Calculations on rhombohedral CdAl₄As₄S (space group R3m, No. 160) ((10-10) biaxial strain, ε = +0.5%) with r²SCAN yield a volume per atom of 23 Å3/atom.
With PET-MAD-S 1.6+D3(BJ) (machine-learned potential), we obtain for CdI2-type HfSe₂ ([11-20] axis strained uniaxially by -1.5%) a volume per atom of 25 Å3/atom.
With PET-MAD-S 1.6 (machine-learned potential), we obtain for trigonal ordered Ge₀.₂₅Si₀.₇₅ (space group P3m1, No. 156) (at a pressure of 8 GPa) a volume per atom of 19 Å3/atom.
With HSE, we obtain for rhombohedral Hf₂TiC₂ (space group R-3m, No. 166) a volume per atom of 14 Å3/atom.
Calculations on rhombohedral ordered Sn₀.₅GeSi₁.₅N₄ (space group R-3m, No. 166) with PET-OMat-S+D3(BJ) (machine-learned potential) yield a volume per atom of 10 Å3/atom.
With SCAN, we obtain for tetragonal Li₅PSe (space group P4/mmm, No. 123) a volume per atom of 15 Å3/atom.
With TM, we obtain for tetragonal ordered Li₀.₅Na₀.₅Al₀.₅Ga₀.₅S₂ (space group I-4, No. 82) a volume per atom of 21 Å3/atom.
With OFR2, we obtain for monoclinic Sr₂CAs₂ClBr (space group Cm, No. 8) a volume per atom of 29 Å3/atom.
Calculations on tetragonal ZnCl₂ (space group I-42d, No. 122) with PET-OMat-S (machine-learned potential) (remark: doubtful: it relaxed to a cell whose proportions differ from the given one's by over 8%) yield a volume per atom of 29 Å3/atom. Experimentally, ZnCl2 (P21/c) has a volume of 25.10 Å³/atom (diffraction).
With r²SCAN, we obtain for monoclinic AuSbO₂ (space group P2₁/m, No. 11) a volume per atom of 16 Å3/atom.
Calculations on orthorhombic Co₄Pt₂Ni₂AlSi₃ (space group Fmm2, No. 42) with GGA-PBEsol yield a volume per atom of 13 Å3/atom.
Calculations on triclinic ordered Cd₀.₅Zn₀.₅SiSb₀.₅P₁.₅ (space group P1, No. 1) (at a pressure of 8 GPa) with DFT-LDA yield a volume per atom of 19 Å3/atom.
Calculations on triclinic HfSeS₄ (space group P-1, No. 2) with rVV10 yield a volume per atom of 22 Å3/atom.
Calculations on trigonal Ca₂Li₃ (space group P-3m1, No. 164) with PET-MAD-S 1.6 (machine-learned potential) yield a volume per atom of 31 Å3/atom.
Calculations on monoclinic Ag₂CdSiSTe₃ (space group Cm, No. 8) with HSE yield a volume per atom of 29 Å3/atom.
Calculations on Ta₂AlC MAX phase with HSE yield a volume per atom of 14 Å3/atom.
With r²SCAN+D3(BJ), we obtain for α-HgS (remark: doubtful) a volume per atom of 24 Å3/atom. Experimentally, HgS (P3221) has a volume of 23.55 Å³/atom (diffraction).
Calculations on RuB (space group Immm) with GGA-PBEsol yield a volume per atom of 10 Å3/atom.
With GGA-PBEsol, we obtain for LaNbS4 (space group P2/c) a volume per atom of 23 Å3/atom.
Calculations on trigonal Rb₂LiIrI₆ (space group P-3m1, No. 164) with GGA-PBEsol yield a volume per atom of 37 Å3/atom.
With PET-OMat-S (machine-learned potential), we obtain for chalcopyrite ZnSnP₂ (space group I-42d, No. 122) ([110] axis strained uniaxially by +1.5%) a volume per atom of 23 Å3/atom.
Calculations on cubic TiRh₇ (space group Fm-3m, No. 225) with MACE-MPA-0 (machine-learned potential) yield a volume per atom of 14 Å3/atom.
With r²SCAN, we obtain for tetragonal Ti₃Cu₂ (space group I4/mmm, No. 139) a volume per atom of 15 Å3/atom.
Calculations on ScInO2 (space group P63/mmc) with GGA-PBEsol yield a volume per atom of 14 Å3/atom.
Calculations on tetragonal ordered MgSi₀.₅Ge₀.₅Bi₂ (space group I-4, No. 82) with B1WC yield a volume per atom of 33 Å3/atom.
Calculations on MoPt2 (space group Immm) (-0.8% biaxial strain in the (100) plane) with HISS yield a volume per atom of 15 Å3/atom. In experiments on unstrained MoPt2 (Immm), the volume is 15.06 Å³/atom (diffraction).
Calculations on tetragonal Zn₂SnPbSb₄ (space group I-4, No. 82) (at a pressure of 3 GPa) with r²SCAN yield a volume per atom of 30 Å3/atom.
Calculations on tetragonal NbGe₂ (space group I4/mmm, No. 139) with HISS+SOC yield a volume per atom of 16 Å3/atom.
Calculations on rhombohedral ordered InSe₀.₅S₀.₅ (space group R3m, No. 160) with PET-OMAD-S (machine-learned potential) yield a volume per atom of 24 Å3/atom.
Calculations on monoclinic TeS₂ (space group C2, No. 5) ((100) biaxial strain, ε = +1.2%) with rev-vdW-DF2 (remark: doubtful: it relaxed to a cell whose proportions differ from the given one's by over 8%) yield a volume per atom of 26 Å3/atom.
With r²SCAN, we obtain for monoclinic Y₆C₂NO₃ (space group C2/m, No. 12) (at a pressure of 4 GPa) a volume per atom of 15 Å3/atom.
Calculations on cubic Mn₂FeSn (space group F-43m, No. 216) with optB88-vdW yield a volume per atom of 14 Å3/atom.